According to PBEsol, BiTaO4 (I41/amd) (-2% uniaxial strain along [001]) has a strain energy per atom of 3.940 meV atom⁻¹ and a uniaxial stress (tension positive) of -3.988 GPa.
According to rev-vdW-DF2, FeCl2 (R-3m, #166) (remark: without LO-TO splitting) has a maximum zone-center phonon frequency (no LO-TO splitting) of 274 cm-1.
At the r2SCAN level, a nanosheet of SnPbBi4Te8 (remark: doubtful: the gap is so narrow that the bands may be inverted) shows a conduction-band effective mass of 0.12 m0.
At the PBEsol level, In2PAs (P-4m2, #115) (-2% uniaxial strain along [001]) shows a frequency of the lowest Γ-point optical mode (negative values denote imaginary frequencies) of 55.50 cm-1.
At the PBE+D3(BJ) level, In4Se3S (P3m1) (+1% biaxial strain in the (0001) plane) shows a strain energy per atom of 1.008 meV atom⁻¹ and a direction-averaged in-plane stress σip (positive for tension) of 0.744 GPa.
At the PET-OMat-S (machine-learned potential) level, Bi2RuTiO6 (Pmm2) shows a frequency of the lowest Γ-point optical mode (negative values denote imaginary frequencies) of -174.5 cm-1.
According to rVV10, In8MoSSe6 (P3m1, #156) has an average volume per atom of 29.4 A^3/atom.
At the LDA level, 3R-WS2 shows a formation energy per atom of -1.03 eV/atom. Measurements on WS2 (P63/mmc) find a formation enthalpy of -259.4 kJ/mol, or -0.8962 eV/atom (thermochemical tables).
According to SevenNet-0+D3(BJ) (machine-learned potential), Mg2Cd3O5 (R3m, #160) has an average volume per atom of 14.7 A^3/atom.
At the SevenNet-l3i5 (machine-learned potential) level, ZnSnO2 (P4mm) (remark: doubtful: it includes the strain energy of another functional's geometry) shows a formation energy per atom of -1.15 eV/atom.
According to r2SCAN, VMo2GeSi5 (Cm) has an electronic density of states near the Fermi level (within about 0.2 eV) of 0.324 states/eV per atom.
At the PBE level, HfTaNbN3 (Imm2, #44) (remark: doubtful: it includes the strain energy of another functional's geometry) shows a formation energy per atom of -1.20 eV/atom.
According to r2SCAN, LaRu2As2 (I4/mmm, #139) has an average volume per atom of 19.1 A^3/atom.
At the LDA level, Ga4Al2P3As3 (P3m1, #156) (-1% uniaxial strain along [11-20]) shows a hole effective mass mh* harmonically averaged over directions of 0.210 m0.
According to MACE-MPA-0+D3(BJ) (machine-learned potential), SnCO4 (C2) has a frequency of the lowest Γ-point optical mode (negative values denote imaginary frequencies) of 65.33 cm-1.
At the r2SCAN+D3(BJ) level, YTaO4 (P-4m2, #115) shows a formation energy per atom of -3.37 eV/atom. When YTaO4 (M' monoclinic, P2/c) is measured, the formation enthalpy is -2067 kJ/mol (powder, 298 K, oxide melt solution calorimetry with literature oxide enthalpies).
At the RPBE level, Cs2HfZrBr6 (P-3m1, #164) (remark: without LO-TO splitting) shows a maximum zone-center phonon frequency (no LO-TO splitting) of 184 cm-1.
At the PBEsol level, Cu3SbS3 (R3c, #161) (remark: doubtful) shows a conduction-band effective mass of 0.53 m0.
At the GFN1-xTB (tight binding) level, Mo3WS8 (Imm2) (remark: doubtful: it relaxed to a cell whose proportions differ from the given one's by over 8%; without LO-TO splitting) shows a maximum zone-center phonon frequency (no LO-TO splitting) of 429 cm-1.
At the LDA level, BaHfZn2 (P4/mmm) shows an electronic density of states near the Fermi level (within about 0.2 eV) of 0.656 states/eV per atom and an average band velocity magnitude at EF of 3.998 10⁵ m/s.
At the TPSS level, ZnGeSn2N4 (I-4) shows an electronic density of states near the Fermi level (within about 0.2 eV) of 0.153 states/eV per atom.
According to PBE+D3(BJ), Ta3WS8 (Imm2) (+2.4% biaxial strain in the (010) plane, other dimensions held) (remark: doubtful) has an electronic density of states near the Fermi level (within about 0.4 eV) of 0.515 states/eV per atom.
At the PBEsol level, cubic ZrO2 shows a hole effective mass mh* harmonically averaged over directions of 0.703 m0.
At the MS2 level, Pd (Fm-3m, #225) (+1% biaxial strain in the (001) plane) shows an electronic density of states near the Fermi level (within about 0.2 eV) of 1.921 states/eV per atom and an average band velocity magnitude at EF of 3.115 10⁵ m/s.